Simulation summary

| Formula | Space group | Case | Functional | Remark | Atomic volume [A^3/atom] | observed |
|---|---|---|---|---|---|---|
| Ca4Al4P4CN3 | I4mm | - | DFT (PBEsol) | - | 16 | - |
| GeSi7 | R-3m | - | PET-OMat-S (machine-learned potential) | - | 21 | - |
| CaCu2O3 | Pmmn | -3% uniaxial deformation along [100] | SG4 | - | 12 | - |
| Be3ZnSTe3 | R3m | - | HSE06 hybrid DFT | - | 22 | - |
| Ti4FeCu3 | P4/mmm | - | r2SCAN meta-GGA | doubtful | 14 | - |
| Pd2CoNiSb8 | P-1 | under biaxial strain of -0.75% in the (001) plane | r2SCAN meta-GGA | - | 21 | - |
| CrPt4AuP | P4/mmm | - | BEEF-vdW | - | 16 | - |
| La2Fe17 | R-3m | - | PET-OMat-S (machine-learned potential) | - | 14 | - |
| TaCoSn | P-62m | - | DFT (PBEsol) | - | 16 | - |
| GeSn6C | R3m | - | MACE-MPA-0 (machine-learned potential) | - | 30 | - |
| CsCr5Se8 | C2/m | at 0.5 GPa | r2SCAN meta-GGA | - | 22 | - |
| CaAt2 | P-3m1 | under biaxial strain of +1% in the (0001) plane | r2SCAN+rVV10 | - | 44 | - |
| BaMn2Ge2 | I4/mmm | -1% biaxial strain in the (001) plane | SevenNet-l3i5 (machine-learned potential) | - | 21 | - |
| Mg4HgPbSe4Te2 | Cm | under biaxial strain of +3% in the (010) plane | DFT (PBEsol) | - | 31 | - |
| MnCo3Ga2 | P-3m1 | -1.2% uniaxial deformation along [1-100] | MACE-MPA-0 (machine-learned potential) | - | 12 | - |
| CO2-III | Cmce | pressure: 6 GPa | r2SCAN+D3(BJ) | - | 11 | CO2 (Pa-3) at ambient pressure: volume = 14.82 Å³/atom (150 K, diffraction) |
| Ni5In2 | Cccm | under biaxial strain of -3% in the (001) plane | HSE06 hybrid DFT | - | 13 | - |
| TlNaZn3O4 | Cm | - | MACE-MPA-0 (machine-learned potential) | - | 15 | - |
| PdPt4 | C2/m | -0.5% uniaxial deformation along [010] | EAM (force field) | - | 15 | - |
| MoO3 | Cmcm | -1% uniaxial deformation along [010] | rev-vdW-DF2 | - | 13 | unstrained MoO3 (Pnma): volume = 12.69 Å³/atom (diffraction) |
| YVNi2Sn2 | R3m | - | r2SCAN meta-GGA | - | 19 | - |
| LaAuO2 | Pnnm | +1.5% biaxial strain in the (010) plane | HSE06 hybrid DFT | - | 17 | - |
| Ag5PdAl9 | R3 | - | PET-OMat-S (machine-learned potential) | - | 18 | - |
| TlFeSe2 | C2/m | -3% uniaxial deformation along [010] | DFT (PBEsol) | not the ground state; doubtful | 23 | unstrained TlFeSe2 (C2/m): volume = 25.75 Å³/atom (diffraction) |
| GeSeTe | I212121 | - | PET-OMat-S (machine-learned potential) | - | 33 | - |
| WSnPt2S8 | C2/m | - | PET-OMat-S (machine-learned potential) | - | 22 | - |
| Ge4Zn2O4Br3Cl | P1 | pressure: 4 GPa | rev-vdW-DF2 | - | 17 | - |
| Ho4Fe5Si3 | P4mm | - | DFT (PBE) | - | 18 | - |
| WMoRuCo5 | C2 | -1.6% uniaxial deformation along [010] | DFT (PBEsol) | - | 12 | - |
| Na2PtC6N6 | P-31m | under biaxial strain of +0.5% in the (0001) plane | HSE06 hybrid DFT | - | 17 | - |
| RbPbCl3 | R-3 | +1.6% biaxial strain in the (11-20) plane | HSE06 hybrid DFT | - | 38 | - |
| CsNa2VSe4 | I-42m | - | HSE06 hybrid DFT | - | 32 | - |